- Cd3SeTe2 in Imm2, +1.5% biaxial strain in the (010) plane, other dimensions held: bond-order (force field) total energy per atom referenced to zero strain 4.232 meV/atom, avg. in-plane stress (+ = tension) 1.378 GPa
- trigonal C4Si3Sn in P3m1, +3% biaxial strain parallel to (0001): PBE+D3(BJ) computed E_g (direct) 2.749 eV
- rhombohedral GaInO3 in R3c: DFT (LDA) electron effective mass m* 0.16 m0
- trigonal CdS4Zn3 in P3m1: HSE06@PBE computed E_g (direct) 2.518 eV [measured: Cd0.25Zn0.75S (alloy, P63mc): band gap 3.2 eV (film, optical absorption)]
- orthorhombic HfMo2Si4Ta in Pmmm: DFT (PBE) formation energy -0.20 eV per atom
- hexagonal BaS3Ti in P6_3/mmc, at p = 1.5 GPa: DFT (PBE) mean atomic volume 22.6 Å³ per atom [measured: BaS3Ti (P63/mmc) at ambient pressure: volume 22.92 Å³/atom (diffraction)]
- tetragonal CHfN2Zr2 in I4/mmm: DFT (PBE) ρ_calc 9.033 g/cm^3, average nearest-neighbor distance 2.294 angstrom, lattice parameter a 3.259 angstrom, lattice parameter c 13.88 angstrom, mean distance d_avg of the 6 nearest atoms from the Zr site 2.308 angstrom
- monoclinic InN4ScY2 in C2/m, under uniaxial strain of +1.2% in the [001] direction: DFT (PBEsol) lattice parameter a 10.89 angstrom, b-axis lattice constant 3.336 angstrom, lattice parameter c 5.878 angstrom, ρ_calc 6.212 g/cm^3, average nearest-neighbor distance 2.325 angstrom, minimum first-shell distance around In 2.350 angstrom
- Hf2TaNb2C5 in C2/m, +1.12% shear strain between [100] and [010]: DFT (r2SCAN) mean density of states in a window of roughly ±0.2 eV centred on E_F 0.305 states/eV per atom, total energy per atom referenced to zero strain 1.099 meV/atom, shear stress 2.717 GPa
- GeS4Sn, 2D form: hybrid DFT (HSE06) E_vac − E_VBM 7.08 eV
- MoSTe in P63mc: MACE-MPA-0 (machine-learned potential) (remark: doubtful: it includes the strain energy of another functional's geometry) formation energy -0.48 eV per atom
- half-Heusler BiCoZr: SevenNet-0 (machine-learned potential) mean atomic volume 20.4 Å³ per atom